Relaxed structures from a DFT study of interstitial Mo in ZrO2 (Pca21)

They can include metastable forms and reference structures, such as a clean host or a free molecule. Learned potentials proposed many of the starting structures, and made any amorphous part.

A periodic cell (MoO64Zr32, charge +3, net moment 1 μB), relaxed in DD-RSH-CAM with forces of up to 0.12 eV/Å left:
97
Lattice="10.5722 0 0 5.2861 -10.1442 0 5.2861 0 -10.1948" pbc="T T T"
Zr 18.724 -6.178 -10.183
Zr 10.76 -3.84 -10.171
Zr 10.714 -8.919 -10.14
Zr 8.082 -1.456 -10.057
Zr 13.491 -1.232 -10.141
Zr 16.568 -8.89 -10.027
Mo 13.944 -8.794 -9.984
O 15.131 -10.132 -9.036
O 12.53 -9.97 -9.046
O 17.798 -10.08 -8.865
O 12.05 -5.168 -8.882
O 17.34 -5.161 -8.885
O 9.417 -4.89 -8.885
O 14.695 -4.938 -8.908
O 15.06 -0.034 -8.906
O 13.938 -7.391 -8.552
O 6.216 -2.654 -8.609
O 8.736 -7.327 -8.521
O 11.404 -2.751 -8.48
O 8.764 -2.298 -8.371
O 14.055 -2.325 -8.415
O 11.335 -7.86 -8.344
O 16.728 -7.803 -8.303
Zr 10.38 -6.261 -7.615
Zr 15.702 -6.225 -7.607
Zr 7.778 -3.904 -7.585
Zr 13.038 -3.854 -7.581
Zr 5.137 -1.336 -7.505
Zr 10.464 -1.26 -7.528
Zr 18.478 -8.776 -7.384
Zr 12.976 -8.769 -7.282
O 14.331 -10.05 -6.386
O 6.401 -0.074 -6.385
O 11.703 -0.089 -6.366
O 9.071 -10.08 -6.294
O 6.418 -5.222 -6.334
O 11.71 -5.227 -6.328
O 9.064 -4.949 -6.315
O 14.376 -4.938 -6.344
O 14.869 -7.438 -6.062
O 9.61 -7.456 -6.013
O 7.046 -2.773 -5.961
O 12.36 -2.806 -5.922
O 9.748 -2.277 -5.856
O 17.625 -7.864 -5.752
O 4.434 -2.317 -5.844
O 12.27 -7.829 -5.689
Zr 15.912 -8.954 -5.116
Zr 8.03 -1.222 -5.08
Zr 10.6 -8.977 -5.01
Zr 8.055 -6.245 -4.995
Zr 13.344 -6.208 -5.021
Zr 5.408 -3.891 -5.023
Zr 10.672 -3.9 -5.032
Zr 13.302 -1.25 -5.048
O 11.924 -0.192 -3.86
O 9.286 -10.004 -3.764
O 14.593 -9.981 -3.829
O 6.713 -5.199 -3.783
O 11.987 -5.245 -3.785
O 9.37 -4.963 -3.78
O 14.633 -4.93 -3.806
O 6.659 -0.185 -3.837
O 13.968 -7.313 -3.363
O 8.641 -2.236 -3.365
O 11.254 -7.964 -3.267
O 5.974 -7.911 -3.347
O 8.669 -7.341 -3.33
O 6 -2.824 -3.302
O 11.299 -2.833 -3.349
O 3.369 -2.256 -3.336
Zr 7.647 -9.002 -2.676
Zr 13.053 -8.986 -2.592
Zr 13.027 -3.891 -2.56
Zr 5.108 -6.27 -2.514
Zr 10.417 -6.32 -2.487
Zr 7.757 -3.832 -2.528
Zr 5.091 -1.188 -2.496
Zr 10.38 -1.167 -2.536
O 8.848 -10.102 -1.286
O 3.842 -4.879 -1.271
O 9.144 -4.883 -1.269
O 6.48 -0.164 -1.254
O 1.032 -0.025 -1.321
O 14.344 -9.975 -1.244
O 6.489 -5.196 -1.245
O 11.748 -5.238 -1.242
O 12.626 -7.8 -0.889
O 12.442 -2.872 -0.857
O 7.263 -7.809 -0.816
O 4.626 -7.241 -0.76
O 7.213 -2.841 -0.764
O 9.845 -2.253 -0.829
O 4.526 -2.245 -0.77
O 9.878 -7.381 -0.69
Zr 8.056 -6.018 -0.009
Zr 10.752 -3.872 -0.009

A periodic cell (MoO64Zr32, charge +6), relaxed in DD-RSH-CAM with forces of up to 0.20 eV/Å left:
97
Lattice="10.5722 0 0 5.2861 -10.1442 0 5.2861 0 -10.1948" pbc="T T T"
Zr 13.287 -6.198 -10.058
Zr 15.959 -3.849 -10.122
Zr 7.938 -1.363 -10.118
Zr 13.249 -1.311 -10.107
Zr 18.407 -6.318 -10.026
Zr 10.6 -3.812 -10.015
O 17.68 -9.984 -9.093
O 12.556 -9.986 -9.003
O 16.593 -7.456 -8.858
O 6.356 -2.521 -8.85
O 9.918 -10.129 -8.794
O 9.427 -5.088 -8.81
O 14.691 -4.831 -8.824
O 12.067 -5.106 -8.686
O 17.353 -5.06 -8.735
O 11.578 -2.56 -8.724
O 8.947 -2.474 -8.676
O 14.196 -2.322 -8.583
O 15.307 -9.811 -8.466
O 13.958 -7.252 -8.528
O 11.052 -7.849 -8.424
O 8.483 -7.769 -8.336
Zr 15.636 -6.129 -7.565
Mo 9.563 -8.879 -7.469
Zr 13.409 -8.884 -7.463
Zr 17.125 -8.882 -7.47
Zr 10.585 -6.056 -7.454
Zr 13.163 -3.731 -7.477
Zr 5.302 -1.566 -7.466
Zr 7.869 -3.896 -7.435
Zr 10.352 -1.491 -7.359
O 19.064 -9.989 -6.59
O 11.064 -9.911 -6.516
O 15.301 -7.957 -6.466
O 8.679 -0.377 -6.405
O 8.901 -5.306 -6.341
O 14.221 -5.156 -6.253
O 6.28 -5.034 -6.22
O 12.075 -2.564 -6.186
O 6.789 -2.501 -6.236
O 9.919 -7.639 -6.134
O 11.639 -5.098 -6.074
O 9.413 -2.796 -6.103
O 14.722 -2.532 -6.107
O 11.315 -0.159 -6.078
O 7.096 -7.767 -5.85
O 12.555 -7.781 -5.932
Zr 5.321 -3.803 -4.902
Zr 8.015 -1.421 -4.864
Zr 13.142 -1.3 -4.893
Zr 7.974 -6.331 -4.807
Zr 13.224 -6.27 -4.804
Zr 10.682 -3.769 -4.796
Zr 10.915 -8.805 -4.669
Zr 16.069 -8.769 -4.635
O 12.414 -10.004 -3.927
O 17.694 -9.938 -3.797
O 9.197 -7.608 -3.655
O 14.488 -7.583 -3.688
O 9.51 -5.085 -3.718
O 6.856 -5.011 -3.661
O 6.412 -2.498 -3.677
O 11.7 -2.374 -3.705
O 4.418 -0.03 -3.727
O 12.131 -4.964 -3.59
O 14.787 -5.035 -3.65
O 3.71 -2.499 -3.597
O 9.661 -0.023 -3.609
O 9.082 -2.565 -3.537
O 11.859 -7.505 -3.445
O 6.539 -7.543 -3.33
Zr 13.419 -8.914 -2.373
Zr 10.543 -6.284 -2.414
Zr 7.911 -3.813 -2.365
Zr 13.316 -3.815 -2.363
Zr 5.246 -1.358 -2.396
Zr 8.123 -8.846 -2.345
Zr 5.25 -6.27 -2.336
Zr 10.535 -1.349 -2.316
O 6.534 -0.07 -1.42
O 1.291 -0.117 -1.301
O 9.072 -5.063 -1.19
O 9.648 -7.606 -1.124
O 3.702 -5.138 -1.13
O 6.4 -5.122 -1.051
O 12.122 -2.658 -1.14
O 4.207 -2.591 -1.078
O 6.845 -2.608 -1.08
O 3.916 -0.045 -1.055
O 9.2 -0.028 -1.073
O 14.977 -7.628 -1.043
O 11.686 -5.242 -1.022
O 9.497 -2.547 -1.011
O 12.389 -7.811 -0.95
O 7.106 -7.754 -0.819
Zr 5.621 -8.976 -0.072
Zr 10.781 -9 -0.104

A periodic cell (MoO64Zr32, charge +3, net moment 3 μB), relaxed in HSE06 with forces of up to 0.12 eV/Å left:
97
Lattice="10.5722 0 0 5.2861 -10.1442 0 5.2861 0 -10.1948" pbc="T T T"
Zr 10.722 -8.925 -10.157
Zr 10.755 -3.841 -10.188
Zr 8.082 -1.447 -10.097
Zr 13.522 -1.238 -10.137
Zr 16.632 -8.901 -10.005
Mo 13.966 -8.783 -10.001
O 15.149 -10.127 -9.055
O 12.551 -9.939 -9.06
O 17.842 -10.065 -8.858
O 12.012 -5.186 -8.881
O 17.31 -5.187 -8.889
O 9.389 -4.867 -8.892
O 14.665 -4.898 -8.91
O 15.105 -0.078 -8.943
O 6.203 -2.68 -8.608
O 8.714 -7.307 -8.518
O 13.927 -7.327 -8.521
O 11.392 -2.757 -8.474
O 8.739 -2.262 -8.365
O 14.037 -2.31 -8.386
O 11.312 -7.876 -8.337
O 16.707 -7.828 -8.251
Zr 10.375 -6.253 -7.63
Zr 15.683 -6.212 -7.619
Zr 7.768 -3.901 -7.607
Zr 13.03 -3.862 -7.589
Zr 5.148 -1.352 -7.503
Zr 10.463 -1.251 -7.539
Zr 12.987 -8.751 -7.298
Zr 18.486 -8.739 -7.338
O 14.353 -10.027 -6.395
O 6.434 -0.093 -6.394
O 11.731 -0.097 -6.367
O 9.1 -10.077 -6.315
O 6.438 -5.235 -6.332
O 11.719 -5.241 -6.333
O 9.079 -4.931 -6.323
O 14.387 -4.922 -6.347
O 9.588 -7.46 -6.022
O 14.88 -7.414 -6.032
O 7.043 -2.782 -5.961
O 12.363 -2.82 -5.907
O 4.438 -2.308 -5.82
O 9.751 -2.258 -5.845
O 7.057 -7.876 -5.688
O 12.268 -7.833 -5.686
Zr 15.906 -8.963 -5.114
Zr 8.029 -1.213 -5.097
Zr 13.3 -1.237 -5.062
Zr 10.608 -8.99 -5.033
Zr 8.055 -6.226 -4.997
Zr 13.342 -6.205 -5.033
Zr 5.407 -3.898 -5.026
Zr 10.67 -3.902 -5.05
O 11.904 -0.208 -3.856
O 9.267 -9.983 -3.786
O 14.571 -9.974 -3.834
O 11.957 -5.264 -3.791
O 6.693 -5.219 -3.779
O 9.347 -4.942 -3.785
O 14.612 -4.92 -3.81
O 6.636 -0.203 -3.841
O 8.624 -2.218 -3.355
O 11.238 -7.983 -3.263
O 5.942 -7.945 -3.311
O 8.653 -7.315 -3.298
O 13.947 -7.298 -3.346
O 11.282 -2.854 -3.334
O 5.991 -2.842 -3.286
O 3.354 -2.239 -3.325
Zr 7.646 -9.005 -2.662
Zr 13.048 -8.993 -2.605
Zr 13.022 -3.894 -2.579
Zr 5.107 -6.273 -2.517
Zr 10.414 -6.319 -2.508
Zr 7.756 -3.831 -2.53
Zr 5.083 -1.177 -2.506
Zr 10.38 -1.169 -2.547
O 8.885 -10.117 -1.315
O 6.493 -5.199 -1.251
O 3.857 -4.86 -1.28
O 9.155 -4.899 -1.273
O 1.072 -0.072 -1.304
O 14.373 -9.954 -1.247
O 11.764 -5.263 -1.248
O 6.509 -0.182 -1.245
O 12.634 -7.81 -0.886
O 12.453 -2.9 -0.851
O 7.245 -7.807 -0.815
O 9.854 -2.258 -0.831
O 4.537 -2.24 -0.77
O 9.898 -7.397 -0.672
O 4.624 -7.22 -0.74
O 7.235 -2.863 -0.741
Zr 13.437 -6.158 -0.008
Zr 8.039 -6.023 -0.003
Zr 10.749 -3.892 -0.024

A periodic cell (MoO64Zr32, charge +3, net moment 3 μB), relaxed in DD-RSH-CAM with forces of up to 0.12 eV/Å left:
97
Lattice="10.5722 0 0 5.2861 -10.1442 0 5.2861 0 -10.1948" pbc="T T T"
Zr 18.731 -6.161 -10.184
Zr 13.318 -6.026 -10.174
Zr 10.762 -3.834 -10.165
Zr 10.725 -8.922 -10.148
Zr 8.078 -1.468 -10.084
Zr 13.525 -1.245 -10.128
Zr 16.65 -8.892 -9.997
Mo 13.978 -8.798 -10.012
O 15.167 -10.129 -9.052
O 12.564 -9.94 -9.073
O 17.874 -10.038 -8.869
O 12.041 -5.158 -8.864
O 17.34 -5.158 -8.883
O 9.418 -4.89 -8.881
O 14.695 -4.925 -8.904
O 15.129 -0.095 -8.948
O 6.223 -2.656 -8.624
O 13.938 -7.351 -8.534
O 8.734 -7.323 -8.523
O 11.412 -2.729 -8.485
O 11.329 -7.857 -8.356
O 8.762 -2.291 -8.384
O 14.06 -2.332 -8.408
O 16.726 -7.798 -8.267
Zr 10.376 -6.264 -7.609
Zr 15.681 -6.22 -7.596
Zr 7.771 -3.895 -7.586
Zr 13.034 -3.845 -7.566
Zr 5.152 -1.356 -7.502
Zr 10.453 -1.254 -7.529
Zr 12.984 -8.754 -7.304
Zr 18.486 -8.729 -7.326
O 14.333 -10.037 -6.385
O 6.413 -0.074 -6.4
O 11.706 -0.073 -6.375
O 9.082 -10.086 -6.307
O 6.408 -5.21 -6.322
O 11.688 -5.216 -6.319
O 9.051 -4.949 -6.31
O 14.355 -4.942 -6.337
O 9.565 -7.483 -6.036
O 14.867 -7.428 -6.039
O 7.019 -2.756 -5.979
O 12.339 -2.792 -5.922
O 9.726 -2.281 -5.868
O 4.413 -2.333 -5.85
O 17.607 -7.85 -5.709
O 12.248 -7.81 -5.725
Zr 15.9 -8.955 -5.104
Zr 8.023 -1.217 -5.088
Zr 13.301 -1.243 -5.053
Zr 10.607 -8.986 -5.027
Zr 8.046 -6.23 -4.974
Zr 13.329 -6.214 -5.019
Zr 5.396 -3.887 -5.012
Zr 10.659 -3.893 -5.03
O 11.918 -0.195 -3.862
O 9.282 -9.994 -3.776
O 14.582 -9.987 -3.825
O 6.706 -5.202 -3.764
O 11.976 -5.248 -3.779
O 9.364 -4.961 -3.774
O 14.625 -4.933 -3.803
O 6.65 -0.185 -3.845
O 13.961 -7.318 -3.363
O 8.637 -2.244 -3.379
O 11.259 -7.96 -3.29
O 5.961 -7.923 -3.324
O 8.664 -7.335 -3.315
O 6.003 -2.824 -3.302
O 11.296 -2.836 -3.35
O 3.368 -2.26 -3.349
Zr 7.646 -9.007 -2.659
Zr 13.053 -8.995 -2.599
Zr 13.027 -3.893 -2.568
Zr 5.107 -6.274 -2.506
Zr 10.418 -6.327 -2.494
Zr 7.758 -3.828 -2.512
Zr 5.081 -1.182 -2.493
Zr 10.381 -1.17 -2.541
O 3.842 -4.875 -1.271
O 9.138 -4.915 -1.259
O 6.479 -0.157 -1.256
O 1.036 -0.033 -1.326
O 3.559 -0.012 -1.315
O 14.348 -9.98 -1.248
O 11.75 -5.254 -1.236
O 6.483 -5.194 -1.231
O 12.639 -7.801 -0.889
O 12.436 -2.882 -0.869
O 7.259 -7.807 -0.809
O 4.624 -7.238 -0.755
O 7.22 -2.841 -0.759
O 4.524 -2.262 -0.781
O 9.841 -2.272 -0.845
O 9.912 -7.428 -0.695
Zr 10.751 -3.889 -0.01
